When MnFeCo4Ni8 (Cm) is calculated with PET-OMat-S (machine-learned potential), the volume is 10.9 Å³/atom.
When I substituting for Te (site 2 of 3) in 1T'-TaTe2 (C2/m) (1 in 18) is calculated with optB88-vdW (remark: doubtful: it includes the strain energy of another functional's geometry), the substitution energy is -0.55 eV.
When a neutral Mo vacancy (site 1 of 2) in Cr3WMo2C6 (P3m1) (48-atom cell, from the pure elements) is calculated with rev-vdW-DF2 (remark: doubtful: it includes the strain energy of another functional's geometry), the formation energy is 5.72 eV.
When a (110) film of Cs₂In₂As₂S (≈12-Å-thick layer, indices in the ordered crystal's lattice basis) is calculated with SCAN+rVV10, the electron affinity is 2.21 eV.
We ran HSE06 on a Hg-for-Cd substitution (site 2 of 4) in Cd₄Zn₂S₃Te₃ (P3m1, trigonal) (1/12 substitution) and found that its calculated widest gap near the Fermi level is 0.893 eV and its calculated gap between filled and empty levels is 0.893 eV.
We ran PBEsol on the (001) ZrPtGe surface (Pnma, orthorhombic) (slab thickness = 7.7 Å) and found that its surface energy is 2.27 J/m2.
When barium metaniobate (C2/m, monoclinic) is calculated with HSE06, the calculated widest gap near the Fermi level is 5.008 eV and the calculated gap between filled and empty levels is 5.008 eV. As measured, BaNb2O6 (C2221) has a band gap of 3.77 eV (powder, diffuse reflectance).
We ran PBEsol on the (11-20) surface of ZrTa3Al2C2 (P3m1) (4.7 Å film) and found that its density of states within about 0.2 eV of the Fermi level is 0.671 states/eV per atom.
When a Ga-for-B substitution in titanium monoboride (Pnma, orthorhombic) (6.25% Ga doping) is calculated with r2SCAN, the density of states within about 0.4 eV of the Fermi level is 0.493 states/eV per atom.
When InSiS₃ (P-31m, trigonal) is calculated with r2SCAN+D3(BJ), the hole mass (harmonic mean over directions) is 1.630 m_e, the shear modulus (Hill average) is 20.44 GPa, the Young's modulus (Hill average) is 51.71 GPa, the elastic constant C11 is 130.7 GPa, the elastic constant C12 is 39.82 GPa and the elastic constant C13 is 8.33 GPa.
We ran PET-MAD-S 1.6 (machine-learned potential) on Y₅ScAsS₅ (P1, triclinic) and found that its volume is 21.1 Å³/atom.
We ran PBEsol on a neutral In interstitial in InCdTiCl6 (P312) (27-atom cell) and found that its net spin moment of the cell is 4 μB and its largest spin moment on one atom is 1.035 μB.